DFT results

With PBEsol, we obtain for Nb1 O4 Ru1(100) in Cmmm, No. 65 (9.7 Å thin film) a work function of 4.76 eV.
With PBE, we obtain for Cl6 Cs2 Ta1(111) in Fm-3m, No. 225 (18.4 Å thin film) a work function of 3.22 eV.
With PBE, we obtain for CaF2-type CoSi₂(110) (7.5 Å thin film) a work function of 4.96 eV. Experimentally, CoSi2 (Fm-3m) has a work function of 4.77 eV (photoemission in ultrahigh vacuum).
Calculations on Ag1 In1(100) in C2/m, No. 12 (9.6 Å thin film) with WC yield a work function of 4.16 eV.
With r2SCAN+rVV10, we obtain for Ge2 Si4 Ta3(001) in C2, No. 5 (6.7 Å thin film) a work function of 4.32 eV.
With PBE, we obtain for Ge1 Si1 Ti1(001) in C2/c, No. 15 (4.3 Å thin film) a work function of 3.91 eV.
Calculations on Cr1 Li1 Ru2(110) in Fm-3m, No. 225 (4.1 Å thin film) with r2SCAN (remark: doubtful) yield a work function of 4.25 eV.
With PBEsol, we obtain for chlorine replacing selenium (4-fold site) in a sheet of Se3 Zr1 (on 1 of 24 sublattice sites) (remark: doubtful) a work function of 5.23 eV.
Calculations on Ni2 S2 Tl1(101) in I4/mmm, No. 139 (10.7 Å thin film) with r2SCAN+rVV10 yield a work function of 4.87 eV.
Calculations on a film, in (11-20) orientation, of Al1 As3 Ga2 (film thickness ~8 Å, {110}-oriented with respect to the parent cubic axes, N in place of the outermost As) with LDA yield a work function of 4.97 eV.
With LDA, we obtain for Pt2Mo-type VNi₂(001) in Immm, No. 71 (3.7 Å thin film) a work function of 5.35 eV.
With PBE, we obtain for the (010) surface of orthorhombic CoTe2 in Pnnm (9.4 Å film) a work function of 4.76 eV.
Calculations on a film, in (001) orientation, of Si2 Ti1 (film thickness ~8 Å) with r2SCAN yield a work function of 3.72 eV.
Calculations on Cu3 Ni2(110) in I4/mmm, No. 139 (5.3 Å thin film) with PBEsol yield a work function of 4.94 eV.
Calculations on Ru2 Ta1 Ti1(110) in P4/mmm, No. 123 (8.8 Å thin film) with PBE yield a work function of 4.56 eV.
With revPBE+D3(BJ), we obtain for ordered Ba₀.₅Sr₀.₅(010) in Cmmm, No. 65 (16.8 Å thin film) a work function of 2.48 eV.
With r2SCAN, we obtain for C2 Hg1 Pb1 Ti4(11-20) in P-6m2, No. 187 (6.3 Å thin film) a work function of 3.61 eV.
With PBEsol, we obtain for a film, in (001) orientation, of Ag2 Au3 (approx. thickness: 7 Å, orientation: {110} (parent cubic basis)) a work function of 4.26 eV.
With PBEsol, we obtain for the (11-20) surface of CoAl in R-3m (9.4 Å film) a work function of 4.19 eV.
With r2SCAN, we obtain for As2 Fe2 Sr1(101) in I4/mmm, No. 139 (7.5 Å thin film) (remark: doubtful) a work function of 3.50 eV.
With PBE+D3(BJ), we obtain for a 2D sheet of Hf1 Sr1 Te6 in Amm2, No. 38 (number of layers: 2) (remark: doubtful) a work function of 5.00 eV.
With PBEsol, we obtain for ordered W₀.₅Mo₀.₅N(100) in Pmm2, No. 25 (10.0 Å thin film) a work function of 4.44 eV.
Calculations on rock-salt ZrN(110) (9.8 Å thin film) with PBE yield a work function of 2.78 eV. In experiments on ZrN (Fm-3m), the work function is 3.9 eV.
With PW91, we obtain for a sheet of 2H-TaS2 in P63/mmc (1 layer) a work function of 5.93 eV. Experimentally, TaS2 (P63/mmc) has a work function of 5.6 eV.
Calculations on In4 Sn1(010) in C2/m, No. 12 (5.3 Å thin film) with PBE yield a work function of 3.98 eV.
With LDA, we obtain for a 2D sheet of Pb2 S5 Se1 Sn2 (remark: doubtful) a work function of 6.29 eV.
Calculations on a (001) film of TiNiSi2 (about 10 Å thick (on the ordered crystal's own axes), with Ta for the outermost Ti) with PW91 yield a work function of 4.08 eV.
With PBEsol, we obtain for Pd1 Sn4(001) in Ccce, No. 68 (9.8 Å thin film) a work function of 4.35 eV.
Calculations on TiSi2-type TiGe₂(001) (4.4 Å thin film) with revPBE yield a work function of 3.72 eV.
Calculations on epsilon-Au₃In(100) (4.7 Å thin film) with PBEsol yield a work function of 4.72 eV.
With LDA, we obtain for Nb2 S5(010) in Pmmn, No. 59 (15.1 Å thin film) a work function of 5.58 eV.
Calculations on Cu1 Nb1(10-10) in P6₃/mmc, No. 194 (3.4 Å thin film) with PBEsol yield a work function of 3.12 eV.